Formula & Symmetry & System & Method & Remark & Highest zone-center phonon [cm-1] & experiment \\
\hline
GeC & P42/mnm & on the lattice of SiC & PET-OMAD-S+D3(BJ) (machine-learned potential) & without LO-TO splitting & 979 & - \\
AgSiP & R3m & - & PET-OMat-S+D3(BJ) (machine-learned potential) & without LO-TO splitting & 530 & - \\
SnGeS$_4$ & I-4 & +4.5% (100) biaxial strain, out-of-plane dimension fixed & LDA & without LO-TO splitting & 373 & - \\
2H-AgAlO$_2$ & - & shear strain of +3.38% between the [11-20] and [0001] directions & r2SCAN & without LO-TO splitting & 806 & unstrained AgAlO2 (3-layer polytype, R-3m): highest zone-centre phonon 711 cm⁻¹ (powder, Raman) \\